1. Na2Fe3F8 (R3m): DFT-PBE enthalpy of formation -2.18 eV per atom
2. lithium indium antimonide Li₂InSb (No. 225): r2SCAN with spin-orbit coupling Eg (r2SCAN+SOC) 0.16 eV
3. ferroelectric CsH₂PO₄: DD-r2SCANH with spin-orbit coupling calculated energy gap 9.80 eV
4. manganese gallium nitride MnGaN₂ (No. 122): DFT-r2SCAN density 5.53 g/cm³, E_hull (compound itself excluded from the hull) 192 meV per atom, E_coh 4.34 eV per atom, D(EF) 0.14 per eV per atom
5. UPd2Pb (Fm-3m): DFT-PBE net magnetization 0.00 Bohr magnetons per atom
6. potassium copper gold bromide K₂CuAuBr₆ (No. 14): DFT-r2SCAN net magnetization 0.00 Bohr magnetons per atom
7. Sr5Si3 (I4/mcm): DFT-r2SCAN volume per atom 32.3 Å³ per atom; vs experiment: volume 32.17 Å³/atom (298 K, diffraction)
8. bismuth niobium oxide BiNbO₄ (No. 36): r2SCAN+rVV10 density 7.44 g/cm³, E_hull (compound itself excluded from the hull) 23 meV per atom, E_coh 5.78 eV per atom; vs experiment: BiNbO4 (phase not stated): density 7.297 g/cm³ (from XRD lattice parameters)
9. Be3WN4 (Pmn21): DFT-HSE06 calculated energy gap 4.11 eV
10. ReOCl₄ (No. 79): r2SCAN+rVV10 volume per atom 23.1 Å³ per atom
11. magnesium iron hydride Mg₂FeH₆ (No. 225): DFT-PBE density 2.80 g/cm³, E_hull (compound itself excluded from the hull) -118 meV per atom, E_coh 2.69 eV per atom; vs experiment: density 2.76 g/cm³
12. lanthanum platinum silicide LaPtSi₂ (No. 63): DFT-r2SCAN enthalpy of formation -1.10 eV per atom
13. silver technetium fluoride AgTcF₇ (No. 1): r2SCAN+rVV10 volume per atom 12.3 Å³ per atom
14. GdKGeS₄ (No. 4): DFT-PBE maximum magnetic moment on an individual atom 6.90 μB, spontaneous magnetization 0.00 T, energetic preference for ferromagnetism over the lowest-lying alternative ordering -1 meV per magnetic atom
15. CaMnO2 (P42/mmc): r2SCAN+U volume per atom 12.3 Å³ per atom
16. Fe₂GeO₅ (No. 2): r2SCAN+U net magnetization 0.00 Bohr magnetons per atom
17. CuNi₂C₃N₃ (No. 36): DFT-PBEsol volume per atom 10.7 Å³ per atom
18. CoCu4 (R-3m): DFT-r2SCAN net magnetization 0.36 Bohr magnetons per atom
19. thorium ruthenium antimonide ThRu₄Sb₁₂ (No. 204): DFT-r2SCAN density 8.61 g/cm³, E_hull (compound itself excluded from the hull) -11 meV per atom, E_coh 4.00 eV per atom
20. GdNi (Pm-3m): DFT-PBE density 9.03 g/cm³, E_hull (compound itself excluded from the hull) 69 meV per atom, E_coh 4.56 eV per atom, D(EF) 0.78 per eV per atom; vs experiment: GdNi (CrB type, Cmcm): density 8705 kg/m³ (polycrystal)
21. Co₂GeSe₃ (No. 4): DFT-r2SCAN incompressibility 123 GPa
22. ReS₂Br₈ (No. 12): r2SCAN+rVV10 maximum magnetic moment on an individual atom 1.52 μB, spontaneous magnetization 0.11 T
23. La2SbI2 (P-3m1): r2SCAN+rVV10 volume per atom 39.3 Å³ per atom
24. rubidium oxide Rb₂O (No. 63): DFT-r2SCAN density 4.18 g/cm³, E_hull (compound itself excluded from the hull) 115 meV per atom, E_coh 2.39 eV per atom; vs experiment: Rb2O (Fm-3m): density 4 g/cm³, cohesive energy 743 kJ/mol (atomization energy of the solid, per formula unit)